DFT results

According to r2SCAN+rVV10, Y3SbTe2 (space group #71) has an elongation of the equilibrium shape of 1, a flatness of the equilibrium shape of 1.021, a mean surface energy of the equilibrium shape of 0.64 J/m², a formation energy of a 5 nm particle of -1.369 eV per atom and a sphericity of the equilibrium shape of 0.82.
At the r2SCAN+rVV10 level, LaNiGe2 (space group #63) shows a volume of 19 Å³/atom.
According to DFT (r2SCAN), the (10-11) surface of Cu6Ge (space group R-3) has a surface energy of 1.5 J/m2.
According to DFT (r2SCAN), NbMoC (space group #43) has a net magnetic moment of 0.0 μB/atom.
According to r2SCAN+rVV10, TlO(CH4N2)(CH4PO3N2)(CH5PO3N2)2(OH)2 (space group #1) has a formation energy of -0.8 eV/atom.
According to hybrid DFT (HSE06), CsBiCl4 (space group #36) has a calculated band gap of 2.7 eV.
According to DFT (r2SCAN), the (102) surface of Gd5Pd2Sb (space group I4/mcm) has a work function of 3.2 eV.
According to DFT (r2SCAN), W7Mo24Zn (space group #225) has a net magnetic moment of 0.0 μB/atom.
According to optB86b-vdW, ilmenite sodium bismuthate has a volume of 15 Å³/atom. When NaBiO3 (R-3) is measured, the volume is 14.31 Å³/atom (diffraction).
At the DFT (r2SCAN) level, the (0001) surface of Gd2Ni7 (space group R-3m) shows a work function of 3.0 eV.
At the DFT (r2SCAN) level, LiCu3Si (space group #63) shows a bulk modulus of 125 GPa.
According to DFT (r2SCAN), the point defect S_i in ScRhAl5 (space group #123) has a binding energy of one added S atom of -1.01 eV, a volume that one added S atom takes up of 16.6 Å³ and a change of the cell's net moment with one S atom added of 0.00 μB.
According to B3LYP, Mg8Hg7SiO16 (space group C2/m) has a net magnetic moment of 0.0 μB/atom.
According to DFT (r2SCAN), Hf2Al5Ge (space group #123) has a shear modulus of 91 GPa and a Young's modulus of 216 GPa.
At the DFT (r2SCAN) level, Ba2CuO2I (space group #11) shows a density of 4.82 g/cm³, an energy above competing phases of -21 meV/atom and a cohesive energy of 4.62 eV/atom.
At the DD-r2SCANH level, SiB3 (space group Imma) shows a calculated band gap of 2.1 eV. In experiments on it, the band gap is 2.0 eV (diffuse reflectance).
At the DFT (r2SCAN) level, the (114) surface of Rh2ZrGa (space group I4/mmm) shows a surface energy of 2.0 J/m2.
According to HSE06, as a correction to r2SCAN+rVV10, the (001) Te3SeO8 surface (space group #2) has an ionisation energy by HSE06 of 6.69 eV and an electron affinity by HSE06 at the most stable face of 2.67 eV.
At the r2SCANh level, NaCu15Mo8O32 (space group #5) shows a calculated band gap with spin-orbit coupling of 2.16 eV, a density of 4.90 g/cm³ and an energy above competing phases of 56 meV/atom.
According to HSE06 with spin-orbit coupling where it matters, averaged at 300 K, over all directions, Cd2ZnSe3 (space group Imm2) has a mean hole mass in HSE06 of 0.66 mₑ.
According to RPBE, the (02-21) Zr2Fe3Ir surface (space group #166) has an adsorption energy of O by RPBE of -2.675 eV.
At the hybrid DFT (HSE06) level, NaLiS (space group #129) shows a calculated band gap of 4.3 eV.
At the HSE06 without dispersion (on r2SCAN+rVV10's structures) level, PbSnO2 (space group #59) (scheme: MBD-FI, parts: layers) shows an exfoliation energy in HSE06 without a dispersion term of 2.9 meV/Å².
At the the study of a defect (r2SCAN, against HSE06's band edges, with one trapped carrier's self-interaction removed) level, the point defect Zn_Ga in calcium thiogallate (space group #14) shows a defect's formation energy in mid-gap, under the growth that favours it of 0.29 eV.